Crystal & Space group & System & expt. & Method & Cell volume per atom [Å³/atom] \\
\hline
ReZnPb2O6 & I4/m, #87 & - & - & DFT-r2SCAN & 12.7 \\
NiGe & P213 & - & NiGe (Pnma): volume = 13.40 Å³/atom (diffraction) & DFT-PBEsol & 12.6 \\
RhAuO2 & R-3m, #166 & - & - & DFT-PBEsol & 12.4 \\
Nb4Cr3N7 & R-3m, #166 & external pressure of 6 GPa & - & DFT-PBEsol & 9.5 \\